ZnCdGe2O6 [R3]; HSE06 hybrid DFT; computed band gap E<sub>g</sub> 3.40 eV
Cd<sub>5</sub>HgSe<sub>3</sub>Te<sub>3</sub> [Cm], under uniaxial strain of +1% in the [100] direction, other dimensions fixed; DFT (PBEsol); mean nearest-neighbour distance 2.689 Å; minimum first-shell distance around Te 2.782 Å; longest Te–X distance (X = first-shell neighbor) 2.823 Å
Ir<sub>3</sub>PtNiSi<sub>5</sub> [P4mm]; DFT (PBE); cell volume per atom 13.3 Å3/atom
Ag<sub>2</sub>LiScCl<sub>6</sub> [Fm-3m], under 6 GPa pressure; GLLB-SC; effective mass of electrons 0.38 m0
Zr<sub>2</sub>CSn MAX phase, +1.6% strain applied along the [11-20] axis; r2SCAN meta-GGA; c 14.57 Å; density 7.127 g cm⁻³; mean nearest-neighbour distance 2.506 Å; minimum first-shell distance around Zr 2.307 Å; longest Zr–X distance (X = first-shell neighbor) 2.329 Å; mean strain normal to the load axis -0.379 % [experiment: unstrained Zr2CSn (P63/mmc): c = 14.57 Å (powder), density = 7.2 g/cm³ (theoretical density from lattice parameters)]
Pd<sub>3</sub>Sn<sub>2</sub>Sb<sub>2</sub> [Cm]; DFT (PBEsol); density of states within about 0.2 eV of the Fermi energy 0.361 states/eV per atom
Hf<sub>2</sub>V<sub>2</sub>CN<sub>3</sub> [C2/m], (100) in-plane biaxial strain of +3%; RPBE; computed band gap E<sub>g</sub> 0.00 eV
LiPdZn<sub>2</sub> [Fm-3m], under 5 GPa pressure; DFT (PBEsol); density of states within about 0.2 eV of the Fermi energy 0.301 states/eV per atom; Fermi velocity averaged over the Fermi surface 10.64 10⁵ m/s; VRH shear modulus G 32.47 GPa; Hill-averaged Young's modulus 89.76 GPa; elastic stiffness c11 134.9 GPa; elastic stiffness c12 123.3 GPa
Pb<sub>2</sub>ZrSnO<sub>6</sub> [Pmm2], +0.75% strain applied along the [100] axis; HSE06@PBE (remark: doubtful: the k-points may have missed a band edge, or a crossing of bands); computed band gap E<sub>g</sub> 3.90 eV
2H-zinc selenide; DFT (PBE); cell volume per atom 23.6 Å3/atom [experiment: volume = 22.39 Å³/atom (diffraction)]
Ru3Ir [Pmm2], +1.5% biaxial strain in the (001) plane; PET-OMat-S (machine-learned potential); cell volume per atom 14.2 Å3/atom
ScGaB2N4 [Amm2]; DFT (PBEsol); cell volume per atom 8.9 Å3/atom
ordered Sn<sub>0.5</sub>GeSi<sub>1.5</sub>N<sub>4</sub> [C2], (001) in-plane biaxial strain of -1%; DFT (PBEsol); effective mass of electrons 0.32 m0
TiVO<sub>4</sub> [P-42<sub>1</sub>m], -2% strain applied along the [001] axis; WC; magnetic moment per atom 0.16 Bohr magnetons per atom
ZrSnS4, sheet; HSE06@PBE; computed minimum direct band gap 1.775 eV
InGaNAs [R3m], (11-20) in-plane biaxial strain of +2%; DFT-LDA; density of states within about 0.2 eV of the Fermi energy 0.326 states/eV per atom; strain energy per atom 5.426 meV per atom; direction-averaged in-plane stress σ<sub>ip</sub> (positive for tension) 2.176 GPa